{"formula": "Zr₃O", "sg": "P3̄1c", "xc": "PBEsol", "volume [Å³ per atom]": 17.5, "lab value": "Zr3O (R-3c): volume = 17.83 Å³/atom (diffraction)"}